First-principles data

DFT (LDA) predicts that WMo2VSO7 (Cm, No. 8) (remark: doubtful) has a density of states within about 0.4 eV of the Fermi energy of 0.198 states/eV per atom.
DFT-PBEsol predicts that ordered CdS0.5Te0.5 (P3m1, No. 156) has a heat of formation of -0.45 eV/atom.
DFT-PBEsol gives HfSi2 (Immm, No. 71) an average volume per atom of 15.7 Å³ per atom. Measurements on HfSi2 (Cmcm) find a volume of 16.23 Å³/atom (diffraction).
DFT-HSE06 predicts that Sc2AlIn3N6 (C2/m, No. 12) has a computed Eg (direct) of 3.479 eV.